Computed values

[r²SCAN] selenium (Se) (P3121, trigonal) (remark: doubtful: it relaxed to a cell whose proportions differ from the given one's by over 8%): theoretical Eg^dir = 1.504 eV [measured: smallest direct gap 1.95 eV (at an unstated temperature)]
[MACE-MPA-0 (machine-learned potential)] lanthanum arsenide (LaAs) (P63/mmc, hexagonal), NiAs-type starting geometry: VRH shear modulus G = 35.20 GPa, aggregate Young's modulus Y (VRH) = 89.17 GPa, E − E_rocksalt = 198.2 meV per atom
[PET-OMat-S (machine-learned potential)] NbZr2MoB8 (Pmmm): lowest ω_opt(Γ) (< 0 if imaginary) = 128.8 cm-1
[PBE+D3(BJ)] NbSSe (P-6m2, hexagonal) (remark: doubtful): average DOS within approximately ±0.4 eV of the Fermi level = 0.692 states/eV per atom